Computed values

HfTiW2Mo2 (space group Imm2), -1% biaxial strain in the (001) plane / DFT-PBEsol / cell volume per atom 17.0 Å^3/atom
HfZrC2 (space group No. 166) / DFT (LDA) / heat of formation -0.99 eV/atom
Zn2TiMnO6 (space group No. 123) / DFT-PBE / cell volume per atom 10.8 Å^3/atom
SnGe4S2Se3 (space group No. 160), -1% isotropic strain within the (10-10) plane / PET-OMat-S (machine-learned potential) / energy relative to the unstrained structure 0.866 meV atom⁻¹ / mean in-plane normal stress in the tension-positive convention -0.574 GPa
Cr2Te3 (space group No. 148), +1% (11-20) biaxial strain, out-of-plane dimension fixed / MACE-MPA-0 (machine-learned potential) / energy relative to the unstrained structure 1.499 meV atom⁻¹ / mean in-plane normal stress in the tension-positive convention 0.913 GPa
ScN (space group No. 225), same cell size and shape as InN / DFT (LDA) / GH 118.8 GPa / Young's modulus (Voigt–Reuss–Hill average) 273.0 GPa / stiffness matrix element C11 232.3 GPa / stiffness matrix element C12 78.62 GPa / stiffness matrix element C44 159.0 GPa / isotropic Poisson ratio (VRH) 0.150
CdGa2O4 (space group R3m) / GFN1-xTB (tight binding) / min. optical phonon freq. at Γ (imag. as negative) 23.93 cm^-1
cubic perovskite YAlO3 (space group No. 221) / DFT-PBE / heat of formation -3.20 eV/atom [expt.: YAlO3 (perovskite, Pnma): formation enthalpy -1813.4 kJ/mol (298 K)]
Zn2GeSiN4 (space group No. 4), +3% isotropic strain within the (001) plane / DFT-PBEsol / CBM effective mass 0.24 mₑ
HgO (space group F-43m) / DFT (LDA) / cell volume per atom 17.0 Å^3/atom [expt.: HgO (Imm2): volume 16.13 Å³/atom (diffraction)]
In4AsN3 (space group No. 215), -0.75% uniaxial strain parallel to [001] / DFT (LDA) / energy relative to the unstrained structure 0.177 meV atom⁻¹ / uniaxial stress (+ tensile, − compressive) -0.486 GPa
BAlSb2 (space group No. 115), +2.4% uniaxial strain parallel to [110] / DFT-PBE / min. optical phonon freq. at Γ (imag. as negative) 76.47 cm^-1
WMoN2 (space group No. 156), +1% isotropic strain within the (0001) plane / PET-MAD-S 1.6 (machine-learned potential) / energy relative to the unstrained structure 3.489 meV atom⁻¹ / mean in-plane normal stress in the tension-positive convention 5.410 GPa
Ga2AlN3 (space group No. 156), -1.2% isotropic strain within the (10-10) plane / HSE06@PBE / calculated E_gap 3.54 eV [expt.: Ga2AlN3 (alloy, P63mc): band gap 4.09 eV (film, photoluminescence peak)]
HfZr2TiO8 (space group No. 121) / DFT-HSE06 / calculated E_gap 5.18 eV
Ca5ZnO6 (space group P-3m1) / DFT-r2SCAN / calculated E_gap 4.18 eV
GaB2N2Sb (space group No. 8) / DFT-r2SCAN / DOS within ~0.2 eV of EF 0.213 states/eV per atom
Ga2TeSe (space group No. 8), shear strain of +3% between the [100] and [010] directions / DFT (LDA) / calculated E_gap 0.00 eV [expt.: GaTe0.5Se0.5 (alloy, monoclinic, C2/m): band gap 1.8 eV (nanostructure, photoluminescence)]
matlockite-type BaFCl (space group No. 129), -0.5% uniaxial strain parallel to [110] / PET-OMAD-S (machine-learned potential) / energy relative to the unstrained structure 0.099 meV atom⁻¹ / uniaxial stress (+ tensile, − compressive) -0.267 GPa
scheelite-type HfSiO4 (space group No. 88) / PBE0@PBE / calculated smallest valence-to-conduction band gap at the same k-point 7.776 eV
PdCoOS (space group R3m), +2% biaxial strain in the (11-20) plane / DFT-PBEsol (remark: doubtful) / shortest O–neighbor distance in the first coordination shell 2.009 angstrom
MnCoPt6 (space group No. 123), shear strain of +2.25% between the [001] and [100] directions / DFT-PBEsol / nearest-neighbor distance averaged over all atoms 2.688 angstrom / shortest Pt–neighbor distance in the first coordination shell 2.680 angstrom / longest Pt–neighbour distance in the first coordination sphere 2.777 angstrom
IrAg3N (space group No. 221) / DFT-PBE / cell volume per atom 15.6 Å^3/atom
LaYO3 (space group P3m1), +2.4% biaxial strain in the (0001) plane, other dimensions held / PW91 (remark: doubtful) / orientationally averaged effective hole mass (harmonic average) 1.282 mₑ
Li3SbNi2O6 (space group C2/c) / LDA+U / largest on-site spin moment 1.639 μ_B [expt.: Li3SbNi2O6 (C2/m): ordered moment 1.62 μB (for Ni, low-temperature neutron powder diffraction)]
PdNi3Si2 (space group No. 164), 1.5 GPa / DFT-PBE / change in cell volume -0.806 %
RuMn (space group No. 221) / DFT-PBE / elastic-constant Debye temperature TD 463.3 K
BaCaZr2O6 (space group No. 44), shear strain of +4.5% between the [001] and [010] directions / DFT-PBEsol / nearest-neighbor distance averaged over all atoms 2.166 angstrom / shortest Zr–neighbor distance in the first coordination shell 2.063 angstrom / longest Zr–neighbour distance in the first coordination sphere 2.146 angstrom
SnMgO2, two-dimensional structure, +1% equibiaxial in-plane strain / DFT (LDA) (remark: doubtful: it relaxed to a cell whose proportions differ from the given one's by over 8%) / orientationally averaged effective hole mass (harmonic average) 1.401 mₑ / energy relative to the unstrained structure 1.282 meV atom⁻¹ / average in-plane stress (tensile positive) 1.659 N/m
W3MoSe4Te4 (space group No. 8), +1.6% (100) biaxial strain, out-of-plane dimension fixed / PBE+D3(BJ) / energy relative to the unstrained structure 6.167 meV atom⁻¹ / mean in-plane normal stress in the tension-positive convention 2.917 GPa
ceria (CeO2) (space group Fm-3m), +0.5% biaxial strain in the (001) plane / DFT-PBEsol / min. optical phonon freq. at Γ (imag. as negative) 274.0 cm^-1 / average high-frequency dielectric constant 7.851 / directionally averaged long-wavelength refractive index 2.802 / birefringence Δn (ne − no) -0.009 [expt.: unstrained CeO2 (Fm-3m): electronic permittivity 5.31 (single crystal, transmissivity and reflectivity), refractive index 2.42 (at 589 nm)]
GeSi7 (space group No. 115), -3% isotropic strain within the (001) plane / PBE0 / calculated smallest valence-to-conduction band gap at the same k-point 2.091 eV